Calculated properties

Compound & Space group & System & Method & Remark & Atomic volume [Å3/atom] & observed \\
\hline
MnNi$_{5}$Fe$_{2}$ intermetallic & I4/mmm & - & DFT (PBEsol) & - & 10.8 & - \\
CrTaSi$_{3}$C$_{5}$ & P3m1 & - & PET-OMat-S (machine-learned potential) & - & 11.3 & - \\
MoCl3 & Pm-3m & - & SCAN+rVV10 & - & 26.8 & MoCl3 (C2/c): volume = 22.32 Å³/atom (diffraction) \\
Sb4Ta2O11 & P-1 & - & SevenNet-0 (machine-learned potential) & - & 15.4 & - \\
FeCo$_{5}$Pd intermetallic & R3m & ε_[11$\bar{2}$0] = -2.4%, uniaxial & PET-OMat-S (machine-learned potential) & - & 11.6 & - \\
Ca$_{8}$Te$_{3}$SeH$_{8}$ & C2/m & - & PET-OMat-S (machine-learned potential) & - & 18.5 & - \\
Zr$_{3}$MnPd$_{4}$ intermetallic & P4/mmm & - & DFT (PBEsol) & - & 16.5 & - \\
zinc manganese titanium oxide (ZnMn$_{2}$TiO$_{6}$) & R3 & - & r²SCANh & - & 10.2 & - \\
magnesium silver molybdenum selenide (MgAg$_{2}$MoSe$_{4}$) & I$\bar{4}$ & - & r2SCAN meta-GGA & not the ground state & 26.3 & - \\
CsPbCO$_{3}$H & P$\bar{6}$m2 & 4.5 GPa & DFT-LDA & - & 15.5 & - \\
MnP-type tungsten phosphide & - & - & PET-OMat-S (machine-learned potential) & - & 14.7 & volume = 14.39 Å³/atom (diffraction) \\
Ba2Mg6Si2Ge & Ima2 & - & DFT (PBEsol) & - & 25.3 & - \\
C2H6N10O2 & P-1 & -2% biaxial strain in the (001) plane & r²SCAN+D3(BJ) & - & 8.4 & unstrained C2H6N10O2 (P-1): volume = 8.77 Å³/atom (298 K, diffraction) \\
titanium tungsten oxide (Ti$_{2}$W$_{3}$O$_{12}$) & Pbcn & - & CHGNet 0.3.0 (machine-learned potential) & - & 17.6 & - \\
In2Ga2NSb3 & P3m1 & - & DFT-LDA & - & 26.6 & - \\
CaCu5-type Co$_{5}$Y & - & - & MACE-MPA-0 (machine-learned potential) & - & 13.8 & volume = 14.06 Å³/atom (diffraction) \\